formula	space group	system	functional	remark	result	experiment
B2 AlNi	Pm3̄m, #221	+4.5% biaxial strain in the (111) plane, other dimensions held	PET-MAD-S 1.6 (machine-learned potential)	-	strain-induced change in total energy 48.31 meV/atom; average in-plane normal stress (+ tensile, − compressive) 13.25 GPa	-
Hf₄AlN₃	P6₃/mmc, #194	on the lattice of Ti4AlN3	PW91	-	density of states within about 0.4 eV of the Fermi energy 0.196 states/eV per atom	-
SnSiO4	P21	at 3 GPa	HSE06@PBE	-	theoretical direct gap E_g,dir 4.186 eV	-
MnFePd₃Ni₃	P4̄m2, #115	-0.8% biaxial strain in the (100) plane	PET-OMat-S (machine-learned potential)	-	atomic volume 13 A^3/atom	-
Cd₇HgSe₈	P3m1, #156	-	r²SCAN	-	mass per unit volume 5.788 g/cm³; nearest-neighbor distance averaged over all atoms 2.660 Å; lattice constant a 4.348 Å; lattice parameter c 28.37 Å; average distance from the Hg site to its 4 nearest neighbors 2.675 Å	-
InSc3O6	Cm	-	HSE	-	theoretical band-gap energy 5.3 eV	-
CaCdSSe	Pmm2, #25	-	PET-OMat-S (machine-learned potential)	-	lowest optical phonon frequency at Γ (imaginary shown as negative) 50.72 cm^-1	-
Ca2MnCoO6	P4/mmm	-	GGA-PBEsol	-	net magnetic moment μ 0.5 μ_B/atom	-
SrMn₂As₂O₈	R3̄, #148	-	PBE+U	-	E_form -2.2 eV/atom	-
6H-zinc monosulfide	-	-1.5% uniaxial strain along [0001]	GGA-PBE	-	static dielectric constant 9	unstrained ZnS (F-43m): static permittivity 8.9 (300 K, oscillator fit to infrared reflectivity)
hcp copper	-	-	GGA-PBEsol	-	c13 101.8 GPa; c33 293.7 GPa; c44 48.58 GPa	-
ZnSiN2	P-6m2	at 12 GPa	r²SCAN	-	density of states within about 0.2 eV of the Fermi energy 0.234 states/eV per atom; ⟨v_F⟩ 5.550 10⁵ m/s	-
delta-WN	P-6m2	-0.5% biaxial strain in the (11-20) plane	SCAN	-	atomic volume 10 A^3/atom	unstrained WN (P-6m2): volume 10.23 Å³/atom (diffraction)
GeSi2N4	P21/m	-2% biaxial strain in the (001) plane	GGA-PBEsol	-	average in-plane normal stress (+ tensile, − compressive) -8.662 GPa	-
AgThCuS₃	Cmcm, #63	-	r²SCAN	-	lowest optical phonon frequency at Γ (imaginary shown as negative) 23.41 cm^-1	-
EuGa₂S₂Se₂	Pm, #6	-1.5% biaxial strain in the (001) plane	GGA-PBE	-	largest Se–ligand distance in the first coordination shell 2.484 Å; relative change in the (001) interplanar spacing 0.774 %	-
CdZnO₂	Pmc2₁, #26	Pm order with 67% unlike pairs	GGA-PBEsol	-	mass per unit volume 6.266 g/cm³; nearest-neighbor distance averaged over all atoms 2.025 Å	-
Ge₂ZrTiO₆	R3m, #160	-1.2% uniaxial strain along [0001]	optB88-vdW	-	atomic volume 13 A^3/atom	-
cubic perovskite rubidium magnesium trifluoride	-	-	vdW-DF	-	lowest optical phonon frequency at Γ (imaginary shown as negative) 154.0 cm^-1	-
Cu₂MnAlO₅	P6₃/mmc, #194	-	PBE+U	-	atomic volume 11 A^3/atom	-
Ag₂Co₂AlGaO₆	Pmm2, #25	spins ferromagnetic	GGA-PBE	-	E_form -1.1 eV/atom	-
cubic BaZrO3	Pm-3m	started as R3m	GGA-PBEsol	-	lowest optical phonon frequency at Γ (imaginary shown as negative) 88.61 cm^-1; ε_∞ (isotropic average) 4.934; direction-averaged n(0) 2.221; linear birefringence (e-ray index minus o-ray index) 0.000	electronic permittivity 4
WSe2	-	sheet	GGA-PBEsol	-	valence band maximum below the vacuum level 5.1 eV	-
La2Ag4MgCd	P4/mmm	-	r²SCAN	-	lowest optical phonon frequency at Γ (imaginary shown as negative) -26.75 cm^-1	-
CdCuS₂	P3m1, #156	-	GGA-PBEsol	-	mass per unit volume 4.877 g/cm³; nearest-neighbor distance averaged over all atoms 2.315 Å; lattice constant a 3.805 Å; lattice parameter c 6.520 Å; average distance from the Cu site to its 4 nearest neighbors 2.276 Å	-
TaNbO4	Pmmm	+2.4% uniaxial strain along [010]	vdW-DF-C09	-	density of states within about 0.4 eV of the Fermi energy 0.390 states/eV per atom	-
SnO₂ (tin(IV) oxide)	C2/c, #15	-	GGA-PBE	-	theoretical band-gap energy 1.0 eV	SnO2 (P42/mnm): band gap 3.6 eV (300 K, optical)
HfMoO₅	I4mm, #107	-	r²SCAN+rVV10	-	theoretical direct gap E_g,dir 1.300 eV	-
SrPbSn₂O₆	I4̄2m, #121	-0.5% uniaxial strain along [110]	GGA-PBE	-	lattice constant a 5.744 Å; lattice parameter c 8.392 Å; mass per unit volume 7.535 g/cm³; nearest-neighbor distance averaged over all atoms 2.191 Å; shortest bond length from Sn to its first coordination sphere 2.075 Å; largest Sn–ligand distance in the first coordination shell 2.099 Å	-
La7Co2Ag	P4/mbm	-	GGA-PBE	-	lattice constant a 12.36 Å; lattice parameter c 3.841 Å	-
HfZrGe₂O₈	Pmmm, #47	-	MACE-MPA-0 (machine-learned potential)	without LO-TO splitting	highest Γ-point phonon frequency 843 cm^-1	-
IrCo₂Al	Immm, #71	-1.5% uniaxial strain along [100]	LDA	doubtful: the average over energy may be far from the value at the Fermi level itself, and can even change the other way	density of states within about 0.2 eV of the Fermi energy 1.092 states/eV per atom	-